optB88-vdW gives triclinic Ta3Au3Zn3Al2Ga [P-1, triclinic] a calculated E_gap of 0.00 eV. GW (G0W0 from HSE06) predicts that orpiment (As2S3) [P21/c] (-2.4% uniaxial strain along [001]) has a calculated E_gap of 2.97 eV. When unstrained As2S3 (monoclinic, P21/c) is measured, the band gap is 2.5 eV. DFT-LDA gives stannite-type Cu2ZnSiTe4 (+3% biaxial strain in the (110) plane) a calculated E_gap of 0.00 eV. Measurements on unstrained Cu2ZnSiTe4 (tetragonal, I-42m) find a band gap of 1.47 eV. r2SCANh gives Cu2ZnGeSe4 [Pmn21] a calculated E_gap of 0.83 eV. Experiment gives Cu2ZnGeSe4 (phase not stated) a band gap of 1.63 eV (direct). HISS gives monoclinic Fe7Si2O12 [C2/c, monoclinic] (remark: doubtful) a calculated E_gap of 1.29 eV. WC predicts that trigonal Cd2Hg2Se3Te [P3m1, trigonal] has a calculated E_gap of 0.00 eV. TPSS gives monoclinic Mg2Zn2SiGeO8 [Cm, monoclinic] (at 12 GPa) a calculated E_gap of 2.36 eV. r2SCAN meta-GGA predicts that tetragonal Co-Pd-Zn compound CoPd4Zn [P4/mmm, tetragonal] (remark: doubtful: the cell isn't fully relaxed) has a calculated E_gap of 0.00 eV. r2SCAN meta-GGA predicts that rhombohedral lanthanum gold telluride LaAuTe2 [R-3m, rhombohedral] has a calculated E_gap of 1.06 eV. HSE06 hybrid DFT predicts that orthorhombic tridymite (silicon dioxide) [C2221, orthorhombic] (+0.8% biaxial strain in the (010) plane) has a calculated E_gap of 7.35 eV. In the lab, unstrained SiO2 (amorphous, fused silica) shows a band gap of 9.0 eV (298 K). r2SCAN meta-GGA predicts that ScFeC2 [Amm2] (+1.6% biaxial strain in the (001) plane) has a calculated E_gap of 0.00 eV. HSE06 hybrid DFT gives orthorhombic Cd6MgZnS6Se2 [Fmm2, orthorhombic] (+2.4% biaxial strain in the (010) plane) a calculated E_gap of 1.90 eV. HSE06+D3(BJ) gives La2CI2 [P-3m1] (on the lattice of Y2CI2) a calculated E_gap of 0.42 eV. HSE06 hybrid DFT gives MgPbSn2Te4 [Imma] (Imma order with 46% unlike pairs) a calculated E_gap of 0.27 eV. SCAN predicts that monoclinic RhGeS [P21/c, monoclinic] has a calculated E_gap of 0.00 eV. HSE06 hybrid DFT gives Pd3Hf [Pm-3m] a calculated E_gap of 0.00 eV. HSE12s predicts that hexagonal Sc-Au-Al compound ScAuAl [P-62m, hexagonal] (on the lattice of ScAuIn) has a calculated E_gap of 0.00 eV. r2SCAN+rVV10 predicts that Cs2PtIClBr2 [Pm] has a calculated E_gap of 1.78 eV. HISS predicts that hexagonal strontium zinc silicide SrZnSi [P-6m2, hexagonal] (on the lattice of LaZnSi) has a calculated E_gap of 0.00 eV. vdW-DF-cx gives orthorhombic lead palladium oxide Pb2PdO3 [Immm, orthorhombic] a calculated E_gap of 0.00 eV. r2SCAN+D3(BJ) predicts that VN2S6 [R3] has a calculated E_gap of 0.00 eV. r2SCAN meta-GGA predicts that tetragonal Mg-Au-Ag compound MgAu5Ag2 [I4/mmm, tetragonal] (+0.75% biaxial strain in the (100) plane) has a calculated E_gap of 0.00 eV. HSE06 hybrid DFT predicts that tetragonal cobalt vanadium silicide Co2VSi2 [I4/mmm, tetragonal] has a calculated E_gap of 0.00 eV. r2SCAN meta-GGA gives La4BiS7 [P-4m2] a calculated E_gap of 0.00 eV. r2SCAN meta-GGA gives Y4PdO7 [C2/m] a calculated E_gap of 0.90 eV. r2SCAN meta-GGA predicts that hexagonal scandium arsenide (ScAs) [P63/mmc, hexagonal] (on the lattice of ScSb) has a calculated E_gap of 0.00 eV. Experiment gives unstrained ScAs (Fm-3m) a band gap of 0 eV (metallic, no gap). HSE06 hybrid DFT predicts that KTlAu2I4 [I222] (-1.2% biaxial strain in the (010) plane) has a calculated E_gap of 3.52 eV. HSE06 hybrid DFT predicts that Sn3Pb2Si3 [P3m1] has a calculated E_gap of 0.00 eV. GW (G0W0 from HSE06) predicts that cubic cesium bromide (CsBr) [Pm-3m, cubic] (on the lattice of TlBr) has a calculated E_gap of 7.20 eV. Experiment gives unstrained CsBr (CsCl type, Pm-3m) a band gap of 7.3 eV (mostly low-temperature values). rev-vdW-DF2 predicts that rhombohedral Sc2GeAt2 [R-3m, rhombohedral] (-3% biaxial strain in the (0001) plane, other dimensions held) has a calculated E_gap of 0.00 eV. AM05 predicts that Fe6BP2 [P-62m] (spins ferromagnetic) has a calculated E_gap of 0.00 eV. TM predicts that tetragonal HfZrCo2Pd2Zn2 [P-4m2, tetragonal] has a calculated E_gap of 0.00 eV.